Simulation summary

compound	space group	case	observed	functional	remark	result
magnesium cadmium sulfide MgCd2S3	P-3m1	-	-	DFT-r2SCAN	-	volume per atom 19.4 Å³/atom
Hf8TeSeS2	Imm2	-	-	r2SCAN+SOC	-	electronic density of states near the Fermi level (within about 0.4 eV) 0.418 states/eV per atom
ordered Ge2.5Sn0.5N4	R-3m	-	-	DFT-r2SCAN	doubtful	hole effective mass (harmonic mean over directions) 0.817 m₀
MgCd3S4	P-4m2	-	-	PET-MAD-S 1.6 (machine-learned potential)	-	average lattice thermal conductivity at 300 K 8.495 W/(m·K); 300 K lattice thermal conductivity (LTC) transverse to the c axis 8.985 W/(m·K); c-axis component of the lattice thermal conductivity tensor at 300 K 7.515 W/(m·K); lattice thermal conductivity (κ_xx + κ_yy + κ_zz)/3 at 300 K with one isotope per element 8.738 W/(m·K)
silver aluminum sulfide AgAlS2	P-4m2	at the lattice parameters of AgAlSe2	unstrained AgAlS2 (chalcopyrite, I-42d): band gap 3.13 eV	WC+SOC	-	theoretical electronic band gap 0.97 eV
Ca4LaB3O10	Cm	at 5 GPa	-	DFT-r2SCAN	-	longest Ca bond length in the first coordination shell 2.720 Å; dilatation ΔV/V -4.328 %
Cu3Ni3Sn2	Fmmm	-3% biaxial strain in the (100) plane	-	PET-OMat-S (machine-learned potential)	-	strain energy per atom 10.44 meV/atom; average of the two in-plane principal stresses (tension taken as positive) -4.706 GPa
calcium gold silver germanide CaAuAgGe2	I-4m2	-	-	BLYP	-	volume per atom 22.7 Å³/atom
bismuthinite (Bi2S3)	-	under uniaxial strain of -2.4% in the [001] direction, other dimensions fixed	unstrained Bi2S3 (Pnma): band gap 1.3 eV (298 K)	HSE06+D3(BJ)	-	theoretical electronic band gap 1.74 eV
Pd	-	-1.6% [111] uniaxial strain	unstrained Pd (Fm-3m): volume 14.75 Å³/atom (diffraction)	EAM (force field)	-	volume per atom 14.7 Å³/atom
BeAg2SnTe2Se2	C2	-	-	DFT-HSE06	-	theoretical electronic band gap 1.26 eV
molybdenum sulfide MoS3	Imma	biaxial ε_∥ = +1%, (001) plane	-	DFT-r2SCAN	-	longest Mo bond length in the first coordination shell 2.408 Å; strain along the (001) plane normal -1.295 %
Ge	R-3m	-	-	DFT-r2SCAN	doubtful	electronic density of states near the Fermi level (within about 0.4 eV) 0.536 states/eV per atom; largest normal-mode wavenumber at the simulation cell's Brillouin-zone center 171.4 cm^-1
In2Al5P4As3	R3m	-	-	MACE-MPA-0 (machine-learned potential)	-	lowest ω_opt(Γ) (< 0 if imaginary) 32.53 cm^-1
Mg2Zn2STe3	Pmm2	+1% [100] uniaxial strain	-	DFT-r2SCAN	-	a 4.330 Å; lattice parameter b 8.693 Å; c lattice constant 6.052 Å; ρ 4.332 g/cc; mean NN distance 2.552 Å; smallest first-neighbour distance of sulfur 2.455 Å
intermetallic Ti2AlCu	P4/mmm	at the lattice parameters of Ti2AlAg	-	HSE12	-	electronic density of states near the Fermi level (within about 0.2 eV) 0.403 states/eV per atom; spin polarisation near the Fermi level 19.09 %; highest spin moment of any atom 0.904 μB
Ag2SbGaO4	P-3m1	-	-	DFT-r2SCAN	-	lowest ω_opt(Γ) (< 0 if imaginary) -56.44 cm^-1
intermetallic MgCuGa	P-62m	-	-	DFT-r2SCAN	-	volume per atom 15.9 Å³/atom
NaSbS2	C2/c	-	a = 8.249, b = 8.278, c = 6.851 Å (monoclinic, powder XRD, on the paper's own axes); NaSbS2 (β, NaCl type, high-temperature modification, Fm-3m): density 3.54 g/cm³ (directly measured, not X-ray density)	DFT-PBEsol	-	ρ 3.776 g/cc; mean NN distance 2.576 Å; a 8.030 Å; lattice parameter b 8.065 Å; c lattice constant 6.809 Å; β angle of the conventional unit cell 123.6 °
B19 MoIr	-	biaxial ε_∥ = +1%, (001) plane	-	DFT-r2SCAN	-	lowest ω_opt(Γ) (< 0 if imaginary) 75.34 cm^-1
intermetallic Ti2NiAu	P4mm	biaxial ε_∥ = +2.4%, (100) plane	-	DFT (LDA)	-	volume per atom 14.6 Å³/atom
SrMg4SO4	C2/m	-	-	DFT-r2SCAN	doubtful: the cell and its end members may not have kept one structure	ΔH_mix relative to SrMg4S5 (C2/m) and SrMg4O5 (C2/m) 99.88 meV/atom
magnesium mercury telluride MgHg2Te3	Imm2	external pressure of 2 GPa	-	DFT-r2SCAN	-	lowest ω_opt(Γ) (< 0 if imaginary) 18.15 cm^-1
Cu2In2STeSe2	C2	-	-	DFT-r2SCAN	doubtful: the gap is so narrow that the bands may be inverted	hole effective mass (harmonic mean over directions) 0.356 m₀